First-principles data

Compound; Space group; System; experiment; Functional; Remark; Result
AlMo; C2/m, no. 12; -; -; optPBE-vdW; -; V/N 15.5 Å³ per atom
KH2PO3Se; Cm, no. 8; +2.4% shear strain between [100] and [010]; -; mBJ; -; electron band mass 0.87 m_e
ordered Sn0.6Si0.4; R-3m, no. 166; at 1 GPa; -; PET-MAD-S 1.6 (machine-learned potential); -; V/N 28.3 Å³ per atom
Y4Ag3Zn; P4/mmm, no. 123; -; -; r2SCAN meta-GGA; -; V/N 23.5 Å³ per atom
Lu3O; P6322; -; -; r2SCAN meta-GGA; without LO-TO splitting; top zone-centre optical mode 316 cm-1
V4FeAl2O; P-3m1; -; -; HSE06 hybrid DFT; doubtful: it includes the strain energy of another functional's geometry; formation enthalpy -0.42 eV atom⁻¹
V4Nb2MoWTe16; Amm2; -; -; r2SCAN+rVV10; -; V/N 26.2 Å³ per atom
monoclinic indium(II) selenide; -; -; InSe (rhombohedral, R3m): formation enthalpy = -118 kJ/mol (298 K); optB86b-vdW; doubtful: it includes the strain energy of another functional's geometry; formation enthalpy -0.47 eV atom⁻¹
titanium(II) telluride; P-6m2, no. 187; -; TiTe (P63/mmc): volume = 20.34 Å³/atom (diffraction); r2SCAN meta-GGA; -; V/N 21.2 Å³ per atom
Hf3Pt; Cmcm, no. 63; -; -; r2SCAN meta-GGA; -; formation enthalpy -0.59 eV atom⁻¹
WCd6; Fm-3m, no. 225; -; -; PET-OMAD-S (machine-learned potential); -; V/N 20.8 Å³ per atom
PbSi4C; P3m1, no. 156; -; -; r2SCAN+rVV10; -; formation enthalpy 0.28 eV atom⁻¹
Ac2NOCl; P3m1, no. 156; -; -; SevenNet-l3i5 (machine-learned potential); without LO-TO splitting; top zone-centre optical mode 420 cm-1
ZnSe; P42/mnm; -0.75% biaxial strain in the (100) plane; unstrained ZnSe (F-43m): volume = 22.55 Å³/atom (diffraction); Stillinger-Weber (force field); -; V/N 25.0 Å³ per atom
MnFe4Pt3; Pmm2, no. 25; -; -; HSE06 hybrid DFT; "not the ground state; doubtful: the cell isn't fully relaxed"; V/N 14.3 Å³ per atom
V3Ge; Cmcm, no. 63; -; -; optB88-vdW; -; density of electronic states g(E) within roughly 0.2 eV on either side of the Fermi level 0.772 states/eV per atom
C5H8N4O4; Cc, no. 9; at 4 GPa; -; MGGAC; -; electron band mass 3.40 m_e
cadmium hexafluorozirconate; R-3, no. 148; -; -; DFT (PBEsol); -; formation enthalpy -3.16 eV atom⁻¹
Au6InSn; Cmmm, no. 65; +0.75% shear strain between [100] and [010]; -; DFT (PBEsol); -; "density of electronic states g(E) within roughly 0.2 eV on either side of the Fermi level 0.362 states/eV per atom; E_strained − E_unstrained 0.065 meV/atom; shearing stress (τ) 0.162 GPa"
Ti2Rh2Co2ZnAl; Imma; -; -; HSE06 hybrid DFT; -; computed band gap 0.00 eV
HfPd2Cu; Pmmn, no. 59; -; -; BEEF-vdW; -; "density of electronic states g(E) within roughly 0.2 eV on either side of the Fermi level 0.425 states/eV per atom; ΔE (vs. I4/mmm phase) 10.98 meV/atom"
In2Ni3As; R-3m; -; -; r2SCAN+rVV10; -; density of electronic states g(E) within roughly 0.2 eV on either side of the Fermi level 0.437 states/eV per atom
mercury(I) azide; P21/c, no. 14; at 2 GPa; -; optB88-vdW; -; mh* (harmonic average over directions) 0.689 m_e
ScTi2FeO6; R3, no. 146; -; -; revTPSS; -; magnetization M 0.30 μB per atom